Relaxed structures from a DFT study of interstitial Mn in HfZrO4 (Cmmm)

They can include metastable forms and reference structures, such as a clean host or a free molecule. Learned potentials proposed many of the starting structures, and made any amorphous part.

A periodic cell (Hf12MnO48Zr12, charge -2, atomic moments summing to 1.1 μB), relaxed in r2SCAN with forces of up to 0.18 eV/Å left:
73
Lattice="6.855 -6.8707 0 -6.855 -6.8707 0 0 0 -9.7154" pbc="T T T"
Hf 0.006 -13.64 -9.688
O 1.297 -10.255 -9.714
O -2.065 -6.877 -9.707
O -0.12 -1.278 -8.212
O 0.053 -12.386 -8.071
Zr -0.085 -10.304 -8.104
O -3.451 -9.011 -8.108
O 3.423 -9.027 -8.113
O -0.015 -8.18 -8.109
Zr -3.409 -6.924 -8.097
Zr 3.417 -6.895 -8.141
O 0.017 -5.554 -8.124
O -3.543 -4.812 -8.134
O 3.352 -4.757 -8.138
Zr -0.083 -3.387 -8.075
Mn -1.739 -1.81 -6.859
O 4.822 -6.682 -6.59
Hf 3.252 -10.451 -6.463
O -1.415 -10.294 -6.488
O 1.232 -10.29 -6.476
O -4.734 -6.934 -6.497
O -2.081 -6.873 -6.469
O 2.095 -6.899 -6.486
Hf 0.019 -6.812 -6.481
O -1.515 -3.721 -6.486
O 1.32 -3.453 -6.484
Hf 3.356 -3.509 -6.49
Hf 0.051 -0.096 -6.376
Zr -0.125 -3.195 -4.959
O -3.457 -9.029 -4.861
O -0.02 -8.166 -4.864
Zr 3.529 -7.005 -4.929
O -0.013 -5.502 -4.887
O 3.43 -4.809 -4.877
O -0.05 -12.384 -4.844
Zr -0.103 -10.275 -4.848
O 3.247 -9.079 -4.816
Zr -3.433 -6.943 -4.84
O -3.528 -4.835 -4.833
O 0.425 -1.217 -4.621
O -2.06 -6.883 -3.251
O 2.11 -6.867 -3.297
O 4.819 -6.917 -3.258
Hf 0.039 -6.767 -3.291
Hf 3.329 -3.51 -3.269
O -1.421 -3.368 -3.268
Hf 0.052 -13.631 -3.177
O -1.411 -10.293 -3.226
O 1.273 -10.327 -3.237
O -4.712 -6.753 -3.17
Hf -3.489 -3.504 -3.234
O 1.296 -3.448 -3.249
O -3.454 -9.007 -1.653
O -0.008 -8.146 -1.654
Zr 3.425 -6.909 -1.67
Zr -0.032 -3.363 -1.651
O 0.016 -12.328 -1.575
Zr -0.052 -10.214 -1.624
O 3.367 -9.017 -1.634
Zr -3.388 -6.921 -1.616
O -0.015 -5.51 -1.635
O -3.452 -4.791 -1.599
O 3.386 -4.787 -1.634
O -0.003 -1.261 -1.605
O 2.071 -6.892 -0.074
O 4.766 -6.823 -0.062
O -1.407 -3.472 -0.055
O -1.406 -10.295 -0.014
O -4.762 -6.908 -0.004
Hf 0.019 -6.839 -0.01
Hf -3.467 -3.478 -0.017
Hf 3.345 -3.454 -0.02
O 1.303 -3.39 -0.042

A periodic cell (Hf12MnO48Zr12, charge -2, atomic moments summing to 1.1 μB), relaxed in r2SCAN with forces of up to 0.14 eV/Å left:
73
Lattice="6.855 -6.8707 0 -6.855 -6.8707 0 0 0 -9.7154" pbc="T T T"
O 1.379 -10.327 -9.707
O -4.8 -6.867 -9.711
Hf -3.319 -10.369 -9.638
Hf -0.104 -6.847 -9.648
Zr 3.375 -6.713 -8.175
Zr 0.07 -3.608 -8.177
O -0.003 -12.46 -8.087
Zr 0.04 -10.355 -8.075
O -3.396 -8.943 -8.085
O 3.441 -8.95 -8.127
O -0.04 -8.257 -8.082
Zr -3.465 -6.845 -8.079
O -3.419 -4.736 -8.086
O 0.005 -1.377 -8.127
O -0.255 -5.64 -7.887
O 3.723 -4.681 -7.875
O 1.388 -10.321 -6.473
Hf 3.489 -10.216 -6.513
O -4.804 -6.87 -6.471
O 4.756 -6.904 -6.498
O 2.046 -6.84 -6.514
O 1.395 -3.483 -6.518
O -1.311 -3.423 -6.506
Hf -0.051 -0.106 -6.512
Hf -3.38 -10.198 -6.431
O -1.28 -10.236 -6.431
O -2.134 -6.951 -6.44
Hf -0.032 -6.993 -6.436
O -0.001 -12.465 -4.889
Zr 0.044 -10.391 -4.852
O 3.44 -8.956 -4.869
Zr -3.457 -6.801 -4.853
Zr 3.42 -6.81 -4.893
O -3.411 -4.727 -4.89
Zr 0.023 -3.508 -4.897
O -0.002 -1.367 -4.868
O -3.405 -8.912 -4.813
O -0.009 -8.276 -4.816
O -0.012 -5.608 -4.848
O 3.445 -4.712 -4.846
O 2.064 -6.951 -3.296
O 4.767 -6.851 -3.291
Hf 6.815 -6.906 -3.252
O -1.329 -3.464 -3.295
Hf -3.38 -3.414 -3.253
O 1.369 -3.374 -3.29
O -1.313 -10.344 -3.233
O 1.383 -10.324 -3.234
Hf -3.398 -10.222 -3.226
Hf -0.014 -6.966 -3.233
O -4.8 -6.869 -3.235
O -2.103 -6.847 -3.231
O 0.061 -5.575 -1.741
O 3.371 -4.741 -1.741
O 0.005 -12.44 -1.635
Zr 0.048 -10.324 -1.615
O -3.339 -8.966 -1.592
O 3.462 -9.01 -1.641
O -0.076 -8.228 -1.597
Zr -3.468 -6.875 -1.614
Zr 3.394 -6.864 -1.632
O -3.421 -4.754 -1.636
Zr 0.035 -3.458 -1.64
O -0.031 -1.317 -1.643
Mn 1.723 -5.189 -0.485
O -1.27 -10.396 -0.004
O 1.974 -7.098 -0.001
O 4.772 -6.877 -0.017
O -2.15 -6.796 -0.001
O -1.331 -3.457 -0.02
Hf -3.394 -3.406 -0.003
O 1.455 -3.247 -0.035
Hf -0.025 -0.05 -0.006

A periodic cell (Hf12MnO48Zr12, charge +1, atomic moments summing to 3.8 μB), relaxed in r2SCAN with forces of up to 0.19 eV/Å left:
73
Lattice="6.855 -6.8707 0 -6.855 -6.8707 0 0 0 -9.7154" pbc="T T T"
O -1.368 -10.293 -9.668
Hf 3.405 -10.275 -9.708
O -4.765 -6.874 -9.698
O -2.065 -6.927 -9.713
Hf 0.018 -6.9 -9.711
O 4.79 -6.882 -9.67
O -1.367 -3.374 -9.713
O 1.333 -3.432 -9.698
Hf 3.399 -3.406 -9.687
Hf 0.022 -0.03 -9.686
O 0.017 -12.426 -8.09
Zr 0.032 -10.32 -8.085
O -3.443 -8.966 -8.085
O 3.38 -8.965 -8.089
O 0.043 -8.209 -8.09
Zr 3.392 -6.855 -8.086
Zr -3.396 -6.843 -8.087
O -0.007 -5.573 -8.092
O -3.426 -4.731 -8.091
O 3.407 -4.749 -8.089
Zr -0.037 -3.46 -8.088
O 0.011 -1.338 -8.083
O -1.358 -10.291 -6.494
Hf 3.412 -10.269 -6.465
Hf -6.842 -6.882 -6.484
O -4.769 -6.868 -6.482
O -2.069 -6.923 -6.465
Hf 0.012 -6.905 -6.467
O 4.781 -6.884 -6.494
O -1.362 -3.382 -6.465
O 1.336 -3.433 -6.483
Hf 3.411 -3.419 -6.485
O 1.332 -10.306 -6.442
O 2.091 -6.87 -6.442
O -0.043 -12.43 -4.871
Zr -0.076 -10.344 -4.873
Zr -3.444 -6.905 -4.87
Zr 3.502 -6.828 -4.874
O -0.039 -5.511 -4.921
O -3.39 -4.792 -4.92
O 3.463 -4.744 -4.871
Zr 0.014 -3.397 -4.87
O -3.45 -8.99 -4.842
O 3.367 -8.991 -4.777
O 0.053 -8.182 -4.778
O 0.02 -1.313 -4.842
O 1.329 -10.53 -3.231
O -1.373 -10.291 -3.235
Hf -6.833 -6.855 -3.236
O 4.797 -6.883 -3.236
O -4.771 -6.835 -3.23
O -2.111 -6.822 -3.233
Hf -0.081 -6.661 -3.237
O 2.094 -6.645 -3.231
Hf -3.351 -3.642 -3.236
O -1.321 -3.481 -3.233
O 1.339 -3.467 -3.229
Hf 3.401 -3.449 -3.236
Mn 1.71 -8.588 -3.085
O 3.364 -8.974 -1.681
O 0.063 -8.202 -1.681
O -0.055 -12.443 -1.587
Zr -0.116 -10.376 -1.577
O -3.448 -8.988 -1.622
Zr -3.436 -6.901 -1.594
Zr 3.536 -6.803 -1.58
O 3.479 -4.732 -1.588
Zr 0.003 -3.402 -1.594
O 0.016 -1.315 -1.623
O -0.041 -5.515 -1.546
O -3.392 -4.788 -1.545
O 1.324 -10.31 -0.027
O 2.099 -6.862 -0.027

A periodic cell (Hf12MnO48Zr12, charge -2, atomic moments summing to 1.1 μB), relaxed in r2SCAN with forces of up to 0.16 eV/Å left:
73
Lattice="6.855 -6.8707 0 -6.855 -6.8707 0 0 0 -9.7154" pbc="T T T"
Hf -3.37 -10.318 -9.699
O -1.327 -10.255 -9.68
O 1.382 -10.333 -9.667
O 2.064 -6.825 -9.656
Hf 6.81 -6.837 -9.71
Hf -3.413 -3.472 -9.704
O 1.381 -3.418 -9.707
O 4.759 -6.891 -9.644
O -0.01 -12.379 -8.085
Zr 0.008 -10.236 -8.068
O -3.424 -9.004 -8.065
O 3.465 -9.014 -8.085
O -0.028 -8.131 -8.112
Zr -3.494 -6.917 -8.105
O -0.039 -5.457 -8.145
O -3.43 -4.788 -8.126
O 3.445 -4.784 -8.088
Zr 0.026 -3.343 -8.097
O -0.018 -1.274 -8.064
Zr 3.405 -6.904 -8.044
O -2.171 -6.742 -6.551
O -1.321 -10.317 -6.472
O 1.399 -10.232 -6.454
O -4.82 -6.885 -6.469
O 2.007 -6.917 -6.464
Hf -0.08 -6.759 -6.541
Hf -3.389 -3.504 -6.489
O -1.296 -3.463 -6.485
O 1.386 -3.418 -6.495
Hf -0.07 -13.633 -6.428
O 4.718 -6.869 -6.421
Hf 3.501 -3.514 -6.449
O -0.467 -8.084 -5.097
O 3.6 -9.083 -4.906
O -3.423 -9.029 -4.858
Zr -3.449 -6.947 -4.879
O 0.031 -5.509 -4.878
O -3.36 -4.836 -4.888
Zr 0.08 -3.4 -4.871
O -0.007 -1.293 -4.856
O -0.011 -12.368 -4.833
Zr 0.102 -10.057 -4.766
Zr 3.284 -7.016 -4.784
O 3.398 -4.809 -4.843
Hf -0.076 -6.96 -3.349
O -4.8 -6.872 -3.254
Hf -3.277 -3.585 -3.261
Hf -0.048 -13.676 -3.242
O 1.489 -10.583 -3.23
O -1.341 -10.32 -3.235
O -2.146 -6.924 -3.22
O 4.732 -6.894 -3.232
Hf 3.476 -3.515 -3.232
O -1.257 -3.426 -3.245
O 1.39 -3.42 -3.232
O 2.007 -6.669 -3.117
Mn 1.717 -8.669 -2.87
O -0.042 -12.421 -1.596
Zr 0.059 -10.254 -1.645
O -3.428 -9.009 -1.614
O 3.406 -9.024 -1.614
Zr -3.474 -6.921 -1.624
Zr 3.412 -6.89 -1.572
O -0.081 -5.512 -1.645
O -3.341 -4.808 -1.584
O 3.48 -4.753 -1.579
Zr 0.061 -3.432 -1.616
O -0.013 -1.304 -1.613
O 0.104 -8.144 -1.512
O -4.816 -6.879 -0.013
O -2.119 -6.909 -0.004
Hf -0.032 -6.77 -0.03
O -1.323 -3.378 -0.007

A periodic cell (Hf24MnO96Zr24, charge +3, atomic moments summing to 3.8 μB), relaxed in r2SCAN:
145
Lattice="-13.71 0 0 -6.855 -6.8707 9.7154 -6.855 6.8707 9.7154" pbc="T T T"
Hf -13.657 -0.006 0.013
O -8.931 0.006 0.014
O -2.047 0.017 0.08
Zr -10.303 -0.009 1.642
Zr -3.473 -0.042 1.635
O -15.813 0.003 3.204
Hf -13.717 0.043 3.229
O -11.635 -0.001 3.244
O -8.937 0.005 3.235
O -4.779 -0.022 3.243
Hf -6.861 -0.006 3.274
O -10.272 -2.124 4.833
O -13.72 -1.311 4.833
O -10.33 2.095 4.84
Zr -13.708 -3.404 4.856
Zr -6.856 -3.43 4.87
O -17.137 -2.116 4.866
O -6.856 -1.319 4.866
Zr -17.137 -0.005 4.871
Zr -10.285 -0.031 4.856
O -13.668 1.35 4.888
O -6.845 1.331 4.861
O -3.454 2.101 4.863
Hf -10.293 -3.387 6.449
Hf -13.7 -0.048 6.449
Hf -10.226 3.326 6.42
O -15.091 3.418 6.396
Hf -17.145 -3.443 6.486
O -15.056 -3.449 6.467
O -12.368 -3.42 6.481
O -8.212 -3.428 6.466
O -5.518 -3.444 6.488
O -15.781 -0.007 6.466
O -11.625 -0.014 6.481
O -8.937 0.015 6.467
Hf -6.847 0.008 6.485
O -4.765 0.009 6.488
Hf -17.191 3.442 6.463
O -8.208 3.43 6.463
O -5.525 3.446 6.495
O -12.364 3.628 6.673
O -6.941 -5.56 8.096
O -13.718 -5.545 8.096
O -17.131 -4.768 8.096
O -10.263 -4.71 8.096
Zr -13.726 -3.419 8.097
Zr -6.873 -3.427 8.096
O -17.126 -2.118 8.097
O -10.28 -2.104 8.096
O -13.713 -1.331 8.096
O -6.867 -1.317 8.096
Zr -17.119 -0.008 8.096
Zr -10.267 -0.016 8.096
O -13.73 1.275 8.096
O -6.862 1.333 8.096
O -17.052 2.125 8.096
O -10.275 2.11 8.096
Zr -14.039 3.23 8.096
Zr -6.877 3.436 8.097
O -17.096 4.753 8.096
O -10.196 4.777 8.097
Mn -11.997 5.153 8.098
O -13.797 5.529 8.096
O -6.898 5.554 8.096
O -12.364 3.624 9.523
O -11.629 6.679 9.52
O -19.227 -3.444 9.704
Hf -17.145 -3.443 9.707
O -15.056 -3.45 9.726
O -12.368 -3.42 9.712
Hf -10.293 -3.387 9.743
O -8.212 -3.428 9.726
Hf -20.557 0.008 9.707
O -18.475 0.009 9.704
O -15.781 -0.008 9.726
Hf -13.7 -0.048 9.744
O -11.625 -0.015 9.712
O -8.937 0.015 9.726
O -19.235 3.446 9.699
Hf -17.191 3.442 9.729
O -8.207 3.429 9.729
Hf -13.767 -6.761 9.772
Hf -10.226 3.325 9.773
O -15.091 3.419 9.796
O -20.539 -5.536 11.33
O -17.148 -4.766 11.332
O -10.325 -4.785 11.304
Zr -20.566 -3.43 11.321
Zr -13.708 -3.404 11.336
O -17.137 -2.116 11.326
O -20.566 -1.319 11.326
Zr -17.137 -0.005 11.322
Zr -10.285 -0.031 11.336
O -20.555 1.331 11.331
O -13.667 1.349 11.304
O -17.163 2.101 11.33
O -17.157 4.748 11.348
O -10.303 4.728 11.318
O -20.546 5.559 11.348
O -13.691 5.579 11.318
O -13.663 -5.53 11.353
O -10.273 -2.124 11.36
O -13.72 -1.311 11.36
O -10.329 2.095 11.353
Zr -20.545 3.445 11.358
Zr -13.664 3.477 11.35
O -19.214 -3.413 12.949
Hf -17.132 -3.429 12.918
O -12.358 -3.434 12.949
Hf -20.571 -0.005 12.918
O -18.489 -0.022 12.949
O -11.635 -0.001 12.949
Hf -17.13 3.393 12.945
O -15.035 3.432 12.92
Hf -10.276 -3.478 12.963
O -21.889 -3.438 12.988
O -15.056 -3.44 12.957
O -22.647 0.005 12.958
O -15.813 0.003 12.988
Hf -13.717 0.043 12.963
O -21.91 3.431 12.95
O -19.213 3.436 12.959
Hf -10.277 3.441 12.99
O -12.358 3.457 12.959
Zr -20.519 -3.393 14.557
Zr -13.69 -3.426 14.551
O -17.158 -2.143 14.589
O -10.301 -2.123 14.56
O -20.545 -1.292 14.589
O -13.69 -1.312 14.56
Zr -17.184 -0.042 14.558
Zr -10.302 -0.009 14.55
O -20.519 1.341 14.555
O -13.684 1.334 14.578
O -17.181 2.086 14.603
O -10.293 2.105 14.577
O -15.757 0.018 16.111
Hf -20.621 0.11 16.135
O -22.64 0.006 16.179
Hf -13.657 -0.007 16.179
O -11.613 -0.011 16.21
O -18.484 -0.189 16.386
Zr -23.971 0 17.812
Zr -16.809 0.206 17.811
O -25.323 -0.011 19.414

A periodic cell (Hf24MnO96Zr24, charge +1, atomic moments summing to 3.8 μB), relaxed in r2SCAN:
145
Lattice="-13.71 0 0 -6.855 -6.8707 9.7154 -6.855 6.8707 9.7154" pbc="T T T"
Hf -13.71 0.004 0.004
O -11.629 0.001 0.006
Zr -10.282 -0.003 1.621
Zr -3.427 -0.023 1.621
O -15.794 0.005 3.244
Hf -13.709 0.004 3.239
O -11.628 0.002 3.236
O -8.936 0.001 3.245
O -4.775 -0.007 3.242
Hf -6.856 -0.004 3.251
Zr -13.71 -3.434 4.858
Zr -6.853 -3.407 4.862
O -17.129 -2.124 4.866
O -10.276 -2.113 4.854
O -13.717 -1.323 4.854
O -6.865 -1.311 4.866
Zr -10.283 -0.002 4.858
Zr -3.431 -0.028 4.862
O -13.702 1.323 4.864
O -6.834 1.337 4.853
O -17.136 2.09 4.888
O -10.306 2.106 4.863
Zr -13.678 3.436 4.877
Hf -17.125 -3.453 6.484
O -15.043 -3.438 6.492
O -12.354 -3.417 6.473
Hf -10.274 -3.425 6.463
O -8.196 -3.424 6.482
O -5.5 -3.431 6.467
O -15.797 -0.011 6.482
Hf -13.72 -0.01 6.463
O -11.64 -0.019 6.472
O -8.95 0.002 6.493
Hf -6.869 0.017 6.484
O -4.784 -0.005 6.467
Hf -17.126 3.446 6.497
O -15.048 3.444 6.475
O -12.352 3.438 6.493
Hf -10.268 3.42 6.474
O -8.185 3.436 6.464
O -5.497 3.457 6.485
O -13.692 -5.538 8.104
O -6.85 -5.548 8.094
O -17.164 -4.767 8.094
O -10.286 -4.775 8.076
Zr -13.665 -3.415 8.096
Zr -6.832 -3.433 8.082
O -17.153 -2.115 8.092
O -10.284 -2.133 8.116
O -13.71 -1.303 8.116
O -6.84 -1.321 8.092
Zr -17.162 -0.002 8.082
Zr -10.329 -0.02 8.095
O -13.708 1.339 8.077
O -6.831 1.331 8.094
O -17.145 2.112 8.094
O -10.303 2.102 8.104
Zr -6.853 3.438 8.102
Zr -13.708 3.456 8.099
O -10.272 4.75 8.091
O -17.131 4.758 8.105
O -6.863 5.548 8.104
O -13.721 5.556 8.091
O -15.087 -3.467 9.645
O -8.907 0.03 9.644
O -8.939 -6.868 9.715
Hf -10.236 -3.516 9.687
O -8.183 -3.474 9.692
O -19.225 -3.429 9.729
Hf -17.165 -3.436 9.706
Hf -20.539 0.001 9.706
O -18.478 -0.007 9.729
O -15.81 0.039 9.693
Hf -13.757 0.081 9.687
O -19.219 3.434 9.722
Hf -17.139 3.43 9.72
O -15.055 3.432 9.715
O -12.363 3.444 9.717
Hf -10.282 3.445 9.706
O -8.202 3.437 9.712
O -15.792 6.869 9.712
Hf -13.712 6.861 9.706
O -11.631 6.862 9.716
O -12.358 -3.366 9.785
O -11.635 -0.07 9.785
O -13.731 -5.571 11.336
O -20.566 -5.545 11.336
O -17.114 -4.753 11.336
O -10.285 -4.783 11.335
Zr -13.925 -3.52 11.335
Zr -20.581 -3.434 11.334
O -17.107 -2.117 11.336
O -10.066 -2.141 11.335
O -20.597 -1.319 11.336
O -13.927 -1.294 11.336
Zr -17.123 -0.002 11.335
Zr -10.068 0.085 11.333
O -20.59 1.317 11.336
O -13.709 1.347 11.335
O -17.138 2.109 11.337
O -10.262 2.136 11.335
Zr -20.567 3.439 11.337
Zr -13.711 3.458 11.336
O -17.131 4.755 11.337
O -10.286 4.755 11.338
O -20.573 5.55 11.337
O -13.708 5.551 11.338
Mn -11.996 -1.715 11.413
O -19.223 -3.428 12.942
O -12.347 -3.361 12.89
O -11.647 -0.074 12.89
O -18.48 -0.008 12.942
O -21.887 -3.478 12.981
O -15.085 -3.463 13.026
Hf -10.22 -3.536 12.991
Hf -17.164 -3.436 12.966
O -22.619 0.029 13.026
Hf -20.54 0.001 12.966
O -15.817 0.043 12.982
Hf -13.775 0.101 12.992
O -21.913 3.435 12.961
O -19.22 3.433 12.952
Hf -17.14 3.431 12.954
O -15.055 3.43 12.959
O -12.364 3.442 12.958
Hf -10.283 3.44 12.966
Zr -13.665 -3.41 14.578
O -17.155 -2.114 14.58
O -10.279 -2.137 14.554
O -20.549 -1.322 14.58
O -13.714 -1.298 14.554
Zr -17.171 -0.001 14.592
Zr -10.329 -0.025 14.578
O -20.542 1.329 14.579
O -13.713 1.345 14.604
O -17.147 2.112 14.58
O -10.305 2.098 14.568
O -22.663 -0.001 16.18
Hf -20.581 0.014 16.19
O -18.497 -0.004 16.208
O -15.801 -0.009 16.191
Hf -13.723 -0.011 16.213
O -11.642 -0.021 16.2
Zr -23.996 -0.003 17.816
Zr -17.14 -0.022 17.815

A periodic cell (Hf24MnO96Zr24, charge -1, atomic moments summing to 2.1 μB), relaxed in r2SCAN with forces of up to 0.13 eV/Å left:
145
Lattice="-13.71 0 0 -6.855 -6.8707 9.7154 -6.855 6.8707 9.7154" pbc="T T T"
O -11.633 0.002 0.009
O -2.07 0.006 0.025
Zr -10.28 0.002 1.621
Zr -3.422 -0.001 1.618
O -15.789 0.014 3.247
O -11.625 0.004 3.241
O -8.929 -0.037 3.232
Hf -6.848 -0.008 3.233
O -4.769 -0.006 3.244
Hf -13.709 0.06 3.261
Zr -10.277 -0.039 4.845
O -10.193 2.063 4.789
Zr -13.709 -3.413 4.86
Zr -6.856 -3.434 4.862
O -10.278 -2.132 4.861
O -3.429 -2.108 4.858
O -13.705 -1.302 4.851
O -6.856 -1.32 4.864
Zr -17.132 0.006 4.858
O -13.717 1.347 4.865
O -6.841 1.326 4.851
O -3.444 2.115 4.86
O -12.248 3.166 6.445
Hf -10.28 -3.459 6.483
Hf -17.139 -3.431 6.476
O -15.062 -3.421 6.473
O -12.356 -3.424 6.471
O -8.2 -3.435 6.483
O -5.51 -3.431 6.483
O -15.792 -0.001 6.476
Hf -13.707 0.028 6.467
O -11.618 0.005 6.469
O -8.932 0.005 6.473
Hf -6.849 0.013 6.47
O -4.771 0.002 6.48
Hf -10.16 3.252 6.457
Hf -17.127 3.436 6.477
O -15.079 3.415 6.455
O -8.131 3.404 6.467
O -5.488 3.453 6.482
Mn -12.064 5.038 7.149
O -13.72 -5.539 8.066
O -6.86 -5.538 8.097
O -17.142 -4.756 8.092
O -10.277 -4.743 8.104
Zr -13.708 -3.44 8.085
Zr -6.852 -3.43 8.113
O -17.137 -2.108 8.099
O -10.276 -2.122 8.094
O -13.708 -1.33 8.091
O -6.86 -1.315 8.084
Zr -17.128 0.004 8.095
Zr -10.286 -0.035 8.095
O -13.73 1.279 8.111
O -6.849 1.334 8.087
O -17.137 2.119 8.1
O -10.218 2.071 8.138
Zr -13.754 3.405 8.097
Zr -6.825 3.448 8.107
O -10.242 4.723 8.069
O -17.134 4.76 8.105
O -6.851 5.559 8.1
O -13.746 5.565 8.219
Hf -6.862 -6.851 9.728
O -15.805 -6.841 9.717
Hf -13.716 -6.793 9.714
O -19.215 -3.423 9.723
Hf -17.138 -3.44 9.714
O -15.053 -3.439 9.713
O -12.359 -3.439 9.713
Hf -10.275 -3.441 9.724
O -8.193 -3.418 9.731
O -18.489 0.003 9.703
O -15.801 -0.008 9.723
Hf -13.72 -0.004 9.709
O -11.636 -0.006 9.704
O -8.942 -0.019 9.713
Hf -6.864 0.008 9.701
Hf -17.127 3.436 9.723
Hf -10.289 3.416 9.73
O -19.213 3.46 9.724
O -8.196 3.472 9.707
O -11.629 -6.815 9.75
O -15.084 3.432 9.774
O -12.352 3.385 9.759
O -20.548 -5.518 11.336
O -17.131 -4.755 11.339
O -10.266 -4.753 11.339
Zr -13.705 -3.419 11.334
O -17.128 -2.11 11.327
O -10.273 -2.108 11.338
O -20.563 -1.286 11.322
O -13.709 -1.32 11.341
Zr -17.163 0 11.325
Zr -10.295 -0.001 11.328
O -13.715 1.321 11.339
O -20.579 1.372 11.268
O -17.153 2.107 11.341
O -10.279 2.114 11.337
Zr -20.574 3.484 11.332
Zr -13.708 3.459 11.324
O -17.146 4.758 11.344
O -10.281 4.756 11.335
O -20.565 5.578 11.346
O -13.7 5.569 11.327
O -13.723 -5.524 11.371
Zr -20.562 -3.395 11.379
Hf -17.122 -3.422 12.949
O -12.342 -3.428 12.938
O -15.798 -0.011 12.939
Hf -13.712 0.009 12.948
O -11.642 -0.002 12.948
O -22.68 0.085 12.922
Hf -20.58 0.098 12.917
O -21.898 -3.445 12.966
O -19.192 -3.391 12.972
O -15.035 -3.403 12.959
Hf -10.244 -3.439 12.956
O -18.49 0.001 12.957
O -21.915 3.448 12.953
O -19.22 3.439 12.951
Hf -17.138 3.426 12.953
O -15.06 3.434 12.964
O -12.363 3.44 12.966
Hf -10.286 3.435 12.96
O -20.771 -1.254 14.383
Zr -13.656 -3.428 14.556
Zr -20.51 -3.309 14.646
O -17.132 -2.148 14.609
O -10.282 -2.108 14.567
O -13.707 -1.318 14.576
Zr -17.105 -0.011 14.561
Zr -10.288 -0.007 14.557
O -13.722 1.326 14.573
O -20.578 1.365 14.555
O -17.133 2.099 14.572
O -10.29 2.114 14.579
Hf -20.644 -0.05 16.129
O -18.522 0.035 16.137
O -22.696 -0.027 16.195
O -15.792 -0.009 16.184
Hf -13.714 0.004 16.196
O -11.641 0.01 16.185
Zr -24.017 0.001 17.814
Zr -17.132 0.014 17.821

A periodic cell (Hf24MnO96Zr24, atomic moments summing to 3 μB), relaxed in r2SCAN with forces of up to 0.12 eV/Å left:
145
Lattice="-13.71 0 0 -6.855 -6.8707 9.7154 -6.855 6.8707 9.7154" pbc="T T T"
Hf -0.002 0 -0.001
Zr -10.316 0.001 1.611
Zr -3.401 0.005 1.605
Hf -6.959 -0.201 3.22
O -4.817 -0.188 3.173
O -15.793 0.017 3.225
Hf -13.722 -0.006 3.24
O -11.648 0.002 3.239
O -8.986 -0.044 3.234
Mn -5.147 1.723 3.771
O -6.884 1.275 4.822
O -17.109 2.157 4.821
Zr -13.715 -3.433 4.857
O -17.124 -2.136 4.877
O -10.289 -2.114 4.864
O -6.876 -1.37 4.899
O -13.723 -1.318 4.861
Zr -17.122 -0.023 4.865
Zr -10.316 0.001 4.867
O -13.708 1.323 4.857
O -10.283 2.111 4.858
Zr -13.675 3.434 4.867
O -8.204 -3.457 6.476
O -5.506 -3.452 6.483
Hf -17.133 -3.437 6.486
O -15.053 -3.445 6.482
O -12.361 -3.436 6.471
Hf -10.281 -3.438 6.478
O -15.783 0.007 6.513
Hf -13.723 0.003 6.479
O -11.636 -0.003 6.486
O -8.945 0.003 6.472
Hf -6.86 -0.012 6.488
O -4.781 -0.026 6.502
Hf -17.133 3.446 6.49
O -15.047 3.43 6.471
O -12.356 3.439 6.487
Hf -10.268 3.433 6.48
O -8.21 3.428 6.514
O -5.5 3.461 6.507
O -13.706 -5.546 8.095
O -6.857 -5.547 8.104
O -17.134 -4.759 8.104
O -10.285 -4.761 8.095
Zr -13.697 -3.433 8.087
Zr -6.863 -3.441 8.093
O -17.134 -2.114 8.1
O -10.276 -2.116 8.101
O -13.705 -1.326 8.097
O -6.871 -1.328 8.103
Zr -17.141 0.004 8.096
Zr -10.28 0 8.1
O -13.704 1.322 8.096
O -6.848 1.318 8.09
O -17.144 2.117 8.091
O -10.288 2.112 8.096
Zr -13.712 3.435 8.1
Zr -6.853 3.432 8.095
O -17.119 4.763 8.103
O -10.287 4.761 8.098
O -13.715 5.551 8.101
O -6.86 5.55 8.1
Hf -13.711 -6.853 9.714
O -11.63 -6.858 9.717
O -8.938 -6.863 9.703
O -15.799 -6.848 9.724
O -12.361 -3.45 9.716
Hf -10.28 -3.453 9.714
O -8.192 -3.459 9.723
O -19.211 -3.431 9.704
Hf -17.135 -3.436 9.714
O -15.054 -3.442 9.703
Hf -20.561 0.009 9.717
O -18.485 0.005 9.722
O -15.789 0.004 9.717
Hf -13.711 -0.001 9.71
O -11.629 0.009 9.716
O -8.93 0.036 9.708
O -19.217 3.431 9.722
Hf -17.141 3.426 9.718
O -15.062 3.4 9.708
O -12.363 3.425 9.716
Hf -10.281 3.436 9.71
O -8.203 3.431 9.718
O -20.559 -5.547 11.337
O -17.143 -4.76 11.337
Zr -20.531 -3.437 11.327
Zr -13.734 -3.442 11.32
O -17.128 -2.115 11.332
O -10.216 -2.062 11.266
O -20.557 -1.321 11.328
O -13.733 -1.329 11.316
Zr -17.135 -0.001 11.33
Zr -10.275 0.046 11.323
O -20.568 1.323 11.342
O -13.706 1.303 11.344
O -17.133 2.111 11.342
O -10.286 2.132 11.343
Zr -20.565 3.435 11.329
Zr -13.716 3.387 11.323
O -17.145 4.755 11.328
O -10.26 4.764 11.317
O -20.572 5.549 11.332
O -13.771 5.496 11.266
O -13.689 -5.582 11.388
O -10.3 -4.726 11.387
O -15.053 -3.454 12.939
O -12.317 -3.238 12.883
Hf -10.178 -3.236 12.938
O -11.624 -0.015 12.946
O -12.367 3.45 12.946
O -21.86 -3.392 12.951
O -19.198 -3.438 12.955
Hf -17.123 -3.431 12.956
O -22.646 -0.01 12.956
Hf -20.56 -0.005 12.954
O -18.48 -0.005 12.955
O -15.79 -0.004 12.953
Hf -13.71 -0.041 12.954
O -21.911 3.439 12.952
O -19.221 3.44 12.955
Hf -17.141 3.44 12.954
O -15.055 3.445 12.955
Hf -10.281 3.475 12.954
Zr -13.722 -3.412 14.579
O -23.97 -2.067 14.615
O -17.123 -2.117 14.577
O -20.557 -1.322 14.579
O -13.72 -1.298 14.592
Zr -17.132 -0.002 14.572
Zr -10.289 0.043 14.579
O -20.568 1.325 14.569
O -13.703 1.31 14.561
O -17.134 2.111 14.569
O -10.289 2.125 14.562
Zr -13.703 3.391 14.579
O -22.643 0.022 16.192
Hf -20.566 0.002 16.193
O -18.486 0 16.186
O -15.794 0.009 16.198
Hf -13.714 0.001 16.201
O -11.63 0.016 16.198
Zr -23.984 0.005 17.808
Zr -17.151 -0.001 17.802
O -25.345 -0.005 19.419
